Simulation summary

With DFT-r2SCAN, we obtain for orthorhombic Cu2Fe3CrO8 (#17) a maximum magnetic moment on an individual atom of 3.72 μB, a magnetization of 0.00 T and a magnetic energy difference ΔE = E_other − E_FM (lowest-energy other order) of -216 meV per magnetic atom.
Calculations on Co2V2O7 (C2/c) with r2SCAN+U yield a maximum magnetic moment on an individual atom of 2.53 μB, a magnetization of 0.00 T and a magnetic energy difference ΔE = E_other − E_FM (lowest-energy other order) of -3.5 meV per magnetic atom.
Calculations on orthorhombic Sr2Mo2O5 (#55) with DFT-r2SCAN (remark: the magnetic order is undecided) yield a maximum magnetic moment on an individual atom of 0.32 μB, a magnetization of 0.04 T, an absolute DOS spin polarization at E_F of 34 % and a magnetic energy difference ΔE = E_other − E_FM (lowest-energy other order) of 0.0 meV per magnetic atom.
Calculations on tetragonal MnCuAs with r2SCAN+rVV10 yield a maximum magnetic moment on an individual atom of 3.43 μB, a magnetization of 0.00 T, an absolute DOS spin polarization at E_F of 0.00 % and a magnetic energy difference ΔE = E_other − E_FM (lowest-energy other order) of -108 meV per magnetic atom. When MnCuAs (tetragonal Cu2Sb type, P4/nmm) is measured, the ordered moment is 3.6 μB (film, for Mn, 300 K, neutron diffraction).
Calculations on triclinic LiV6OF23 (#1) with r2SCAN+U+rVV10 (remark: the magnetic order is undecided) yield a maximum magnetic moment on an individual atom of 0.79 μB, a magnetization of 0.06 T and a magnetic energy difference ΔE = E_other − E_FM (lowest-energy other order) of -4 meV per magnetic atom.
With DFT-r2SCAN, we obtain for RbTiCdAs2 (Pmmn) a maximum magnetic moment on an individual atom of 0.76 μB and a magnetic energy difference ΔE = E_other − E_FM (lowest-energy other order) of -31 meV per magnetic atom.
Calculations on cubic MnAuGe (#216) with DFT-r2SCAN yield a maximum magnetic moment on an individual atom of 4.15 μB, a magnetization of 0.85 T, an absolute DOS spin polarization at E_F of 35 % and a magnetic energy difference ΔE = E_other − E_FM (lowest-energy other order) of 125 meV per magnetic atom.
With r2SCAN+U, we obtain for orthorhombic CoPtGa2O6 (#60) (remark: the magnetic order is undecided) a maximum magnetic moment on an individual atom of 2.63 μB, a magnetization of 0.00 T and a magnetic energy difference ΔE = E_other − E_FM (lowest-energy other order) of 0.0 meV per magnetic atom.
With DFT-r2SCAN, we obtain for tetragonal Ni2Pd6Te (#139) (remark: the magnetic order is undecided) a maximum magnetic moment on an individual atom of 1.11 μB, a magnetization of 0.25 T and an absolute DOS spin polarization at E_F of 38 %.
Calculations on AlMoO3 (R-3) with DFT-r2SCAN yield a maximum magnetic moment on an individual atom of 0.97 μB, a magnetization of 0.00 T and a magnetic energy difference ΔE = E_other − E_FM (lowest-energy other order) of -61 meV per magnetic atom.
Calculations on SrGdMnGaO6 (P21) with r2SCAN+U (remark: the magnetic order is undecided) yield a maximum magnetic moment on an individual atom of 6.89 μB, a magnetization of 0.00 T and a magnetic energy difference ΔE = E_other − E_FM (lowest-energy other order) of 0.0 meV per magnetic atom.
Calculations on CuSiO3 (P21/m) with r2SCAN+U yield a maximum magnetic moment on an individual atom of 0.72 μB, a magnetization of 0.00 T and a magnetic energy difference ΔE = E_other − E_FM (lowest-energy other order) of -2.8 meV per magnetic atom.
Calculations on CaFe2N3 (Cmc21) with DFT-r2SCAN yield a maximum magnetic moment on an individual atom of 2.83 μB, a magnetization of 0.00 T, an absolute DOS spin polarization at E_F of 0.00 % and a magnetic energy difference ΔE = E_other − E_FM (lowest-energy other order) of -329 meV per magnetic atom.
With r2SCAN+rVV10, we obtain for triclinic Au2VSb (#2) a maximum magnetic moment on an individual atom of 2.41 μB, a magnetization of 0.00 T, an absolute DOS spin polarization at E_F of 0.00 % and a magnetic energy difference ΔE = E_other − E_FM (lowest-energy other order) of -119 meV per magnetic atom.
Calculations on rhombohedral NiSnO3 (#161) with r2SCAN+U yield a maximum magnetic moment on an individual atom of 1.68 μB, a magnetization of 0.00 T and a magnetic energy difference ΔE = E_other − E_FM (lowest-energy other order) of -17.3 meV per magnetic atom.
Calculations on monoclinic LuNiO2 (#11) with r2SCANh (remark: the magnetic order is undecided) yield a maximum magnetic moment on an individual atom of 1.07 μB, a magnetization of 0.20 T and a magnetic energy difference ΔE = E_other − E_FM (lowest-energy other order) of 114 meV per magnetic atom.
Calculations on LiCr3N4 (P63/mmc) with DFT-r2SCAN yield a maximum magnetic moment on an individual atom of 0.74 μB, a magnetization of 0.00 T, an absolute DOS spin polarization at E_F of 0.00 % and a magnetic energy difference ΔE = E_other − E_FM (lowest-energy other order) of -11 meV per magnetic atom.
Calculations on BaSr2Tc3O9 (I4/mmm) with DFT-HSE06 yield a maximum magnetic moment on an individual atom of 1.59 μB, a magnetization of 0.00 T and a magnetic energy difference ΔE = E_other − E_FM (lowest-energy other order) of -394 meV per magnetic atom.
Calculations on hexagonal Eu3Hf3Sb4 (#187) with DFT-r2SCAN (remark: the magnetic order is undecided) yield a maximum magnetic moment on an individual atom of 6.96 μB, a magnetization of 0.81 T, an absolute DOS spin polarization at E_F of 43 % and a magnetic energy difference ΔE = E_other − E_FM (lowest-energy other order) of 0.0 meV per magnetic atom.
With r2SCAN+U, we obtain for orthorhombic VPO4 (#63) a maximum magnetic moment on an individual atom of 1.52 μB, a magnetization of 0.00 T and a magnetic energy difference ΔE = E_other − E_FM (lowest-energy other order) of -22 meV per magnetic atom. Measurements on it find an ordered moment of 0.8 μB (for V, at 2 K, by neutron diffraction, on a powder).
With r2SCAN+U, we obtain for KFeF4 (Pnma) a maximum magnetic moment on an individual atom of 4.03 μB, a magnetization of 0.00 T and a magnetic energy difference ΔE = E_other − E_FM (lowest-energy other order) of -87 meV per magnetic atom.
With r2SCAN+rVV10, we obtain for trigonal PtWSe4 (#164) (remark: the magnetic order is undecided) a maximum magnetic moment on an individual atom of 0.34 μB, a magnetization of 0.00 T, an absolute DOS spin polarization at E_F of 0.00 % and a magnetic energy difference ΔE = E_other − E_FM (lowest-energy other order) of -2 meV per magnetic atom.
With revTPSS, we obtain for Heusler Co2FeGe a maximum magnetic moment on an individual atom of 2.91 μB, a magnetization of 1.48 T, an absolute DOS spin polarization at E_F of 35 % and a magnetic energy difference ΔE = E_other − E_FM (lowest-energy other order) of 108 meV per magnetic atom. Experiment gives it a saturation moment per atom of 1.425 μB (full-Heusler).
With r2SCAN+rVV10, we obtain for monoclinic BiFeO3 (#9) a maximum magnetic moment on an individual atom of 3.71 μB, a magnetization of 0.00 T and a magnetic energy difference ΔE = E_other − E_FM (lowest-energy other order) of -175.7 meV per magnetic atom. Experiment gives BiFeO3 (R3c) a saturation magnetisation of 0.03213 T (298 K, weak ferromagnetism of thin film, fields up to 10 kOe, VSM). Experiment gives BiFeO3 (R3c) an ordered moment of 3.9 μB (for Fe, give or take 0.2, including the spin that spreads onto neighbouring oxygen, at 5 K, by inelastic neutron scattering, on a single crystal).
Calculations on monoclinic MgV4O5 (#12) with r2SCAN+U yield a maximum magnetic moment on an individual atom of 1.99 μB, a magnetization of 0.00 T and a magnetic energy difference ΔE = E_other − E_FM (lowest-energy other order) of -197 meV per magnetic atom.
Calculations on monoclinic CeCoInCl6 (#7) with r2SCAN+U yield a maximum magnetic moment on an individual atom of 2.69 μB and a magnetization of 0.00 T.
With r2SCAN+U, we obtain for Zn2NiO3 (P-3m1) a maximum magnetic moment on an individual atom of 1.69 μB, a magnetization of 0.00 T and a magnetic energy difference ΔE = E_other − E_FM (lowest-energy other order) of -1 meV per magnetic atom.
With DFT-r2SCAN, we obtain for Cu2TiO4 (P2/m) a maximum magnetic moment on an individual atom of 0.60 μB, a magnetization of 0.00 T and a magnetic energy difference ΔE = E_other − E_FM (lowest-energy other order) of -55 meV per magnetic atom.
With r2SCAN+U, we obtain for tetragonal La2MgNiO5 (#139) a maximum magnetic moment on an individual atom of 1.62 μB, a magnetization of 0.00 T and a magnetic energy difference ΔE = E_other − E_FM (lowest-energy other order) of -110 meV per magnetic atom.
Calculations on orthorhombic Sr3V2MoGe3 (#51) with DFT-r2SCAN (remark: the magnetic order is undecided) yield a maximum magnetic moment on an individual atom of 1.34 μB, a magnetization of 0.01 T and an absolute DOS spin polarization at E_F of 1 %.
Calculations on orthorhombic Pa2CrSi2 (#38) with DFT-r2SCAN yield a maximum magnetic moment on an individual atom of 2.73 μB, a magnetization of 0.00 T, an absolute DOS spin polarization at E_F of 0.00 % and a magnetic energy difference ΔE = E_other − E_FM (lowest-energy other order) of -116 meV per magnetic atom.
Calculations on Zn3Fe14O24 (Imm2) with r2SCAN+U yield a maximum magnetic moment on an individual atom of 3.98 μB, a magnetization of 1.03 T and a magnetic energy difference ΔE = E_other − E_FM (lowest-energy other order) of -92 meV per magnetic atom.